* Sc$_{4}$GeAs$_{2}$Se (space group P2/m): r2SCAN meta-GGA average volume per atom 21 A^3/atom
* La$_{2}$MgAu$_{4}$Si$_{3}$ (space group P$\bar{4}$m2): r2SCAN meta-GGA average volume per atom 20 A^3/atom
* Mg$_{16}$GaAl$_{12}$ (space group R3m): r2SCAN meta-GGA average volume per atom 20 A^3/atom
* Ti$_{4}$CuAu (space group P4/mmm): r2SCAN meta-GGA average volume per atom 16 A^3/atom
* Sc4Ta2Al3C3 (space group C2/c): r2SCAN meta-GGA average volume per atom 16 A^3/atom
* NaLaCu2F8 (space group I422): r2SCAN+U average volume per atom 13 A^3/atom
* C$_{12}$H$_{14}$O$_{6}$ (space group P2$_{1}$/c): r2SCAN+rVV10 average volume per atom 9 A^3/atom
* Ti$_{5}$Mn$_{4}$Pt (space group P4/mmm): r2SCAN meta-GGA average volume per atom 14 A^3/atom
* Ba$_{2}$ZnPaS$_{5}$ (space group Cmc2$_{1}$): r2SCAN+rVV10 average volume per atom 26 A^3/atom
* C10H13NO3 (space group P-1): r2SCAN+rVV10 average volume per atom 9 A^3/atom
* CsCuTe (space group C2/m): r2SCAN+rVV10 average volume per atom 34 A^3/atom
* RbCl (space group Pm-3m): r2SCAN+rVV10 average volume per atom 29 A^3/atom; vs measured: RbCl (Fm-3m): volume 35.60 Å³/atom (diffraction)
* Ag$_{5}$ZnGa (space group P4/mmm): r2SCAN meta-GGA average volume per atom 18 A^3/atom
* ZrIrIn (space group Pnma): r2SCAN meta-GGA average volume per atom 20 A^3/atom
* Ta3V8Au (space group P3m1): r2SCAN meta-GGA average volume per atom 15 A^3/atom
* Pu3PtIn3Ge2 (space group P-62m): r2SCAN meta-GGA average volume per atom 23 A^3/atom
* Pd$_{2}$PtSn (space group P4/mmm): r2SCAN meta-GGA average volume per atom 16 A^3/atom
* TaMnFeAl (space group F$\bar{4}$3m): r2SCAN meta-GGA average volume per atom 14 A^3/atom
* La$_{3}$InSn$_{2}$ (space group Pnma): r2SCAN meta-GGA average volume per atom 33 A^3/atom
* CeCd$_{11}$ (space group Pm$\bar{3}$m): r2SCAN meta-GGA average volume per atom 23 A^3/atom
* Sr4Ag3Au (space group Pmm2): r2SCAN meta-GGA average volume per atom 31 A^3/atom
* C17H15BrOS (space group P21): r2SCAN+rVV10 average volume per atom 10 A^3/atom
* Mg$_{5}$O(OH)$_{8}$ (space group P$\bar{3}$m1): r2SCAN+rVV10 average volume per atom 8 A^3/atom
* Ca$_{5}$ScAg$_{6}$ (space group Cmmm): r2SCAN meta-GGA average volume per atom 24 A^3/atom